Simulation summary

| compound | space group | system | functional | result | experiment |
|---|---|---|---|---|---|
| defect chalcopyrite ZnGa$_{2}$S$_{4}$ | - | - | r2SCAN | V/N 21 Å³ per atom | - |
| matlockite-type BiOCl | - | - | PBE0 | calculated band-gap energy 4.3 eV | band gap = 3.4 eV |
| zinc-blende GaN | - | - | r2SCAN+rVV10 | heat of formation -0.7 eV atom⁻¹ | GaN (P63mc): formation enthalpy = -160 kJ/mol, or -0.81 eV/atom (298 K, thermochemical tables) |
| layered LCO | - | - | PBE+U | aggregate shear modulus 87.5 GPa; orientation-averaged Young's modulus 219 GPa; polycrystalline Poisson's ratio ν 0.252; elastic modulus C$_{11}$ 355 GPa; elastic modulus C$_{12}$ 95.6 GPa; elastic modulus C$_{13}$ 60.9 GPa | shear modulus = 80 GPa (pulse-echo ultrasound), Young's modulus = 198 GPa (pulse-echo ultrasound), Poisson's ratio = 0.24 (pulse-echo ultrasound) |
| RbTbSe$_{2}$ | R$\bar{3}$m, No. 166 | - | PBEsol | lattice constant a 4.183 angstrom; unit-cell edge length c 23.581 angstrom | a = 4.22, c = 23.631 Å (153 K, X-ray diffraction) |
| ZnAs2 | P21/c | - | revPBE+D3 | lattice constant a 9.233 angstrom; unit cell dimension b 7.596 angstrom; unit-cell edge length c 7.944 angstrom; lattice parameter β 102.45 ° | a = 9.287, b = 7.691, c = 8.01 Å (X-ray diffraction, on the paper's own axes) |
| Rb$_{5}$Li$_{6}$B$_{11}$O$_{22}$ | C2, No. 5 | on the r2SCAN structure | HSE06 | calculated min. direct gap 6.25 eV | - |
| Cu2MnAl Heusler alloy | Fm-3m | - | LAK | spin magnetic moment of Mn 3.90 μB | ordered moment = 4 μB (Heusler, for Mn) |
| K$_{3}$Nb$_{2}$AsSe$_{11}$ | Cc, No. 9 | - | r2SCANh | heat of formation -0.9 eV atom⁻¹ | - |
| cubic Laves phase LaAl$_{2}$ | - | - | vdW-DF-cx | elastic modulus C$_{33}$ 147 GPa; elastic modulus C$_{44}$ 42.5 GPa; elastic modulus C$_{66}$ 42.5 GPa | - |
| α-Na$_{2}$IrO$_{3}$ | - | - | AM05 | spin magnetic moment of Ir 0.44 μB | ordered moment = 0.22 μB (for Ir, zigzag order, neutron diffraction) |
| B20 PtAl | P2$_{1}$3, No. 198 | - | r2SCAN+D3 | heat of formation -1.1 eV atom⁻¹ | formation enthalpy = -47.95 kcal/mol (298 K) |
| rutile SnO$_{2}$ | - | - | HSE06 | lattice constant a 4.752 angstrom; unit-cell edge length c 3.186 angstrom | a = 4.738 Å (rutile (cassiterite), ceramic, X-ray diffraction) |
| skutterudite RhAs$_{3}$ | - | - | optB86b-vdW | lattice constant a 8.518 angstrom | a = 8.443 Å (skutterudite, 298 K) |
| UO$_{2}$ | Fm$\bar{3}$m, No. 225 | - | optB88-vdW | incompressibility 206 GPa | bulk modulus = 212 GPa (cubic, polycrystal, 293 K) |
| B$_{4}$C | Cm, No. 8 | on the r2SCAN structure | RPA | cohesive energy per atom 6.04 eV atom⁻¹ | B4C (rhombohedral, R-3m): cohesive energy = 6.36 eV per atom (atomization energy from thermochemical data at 298 K) |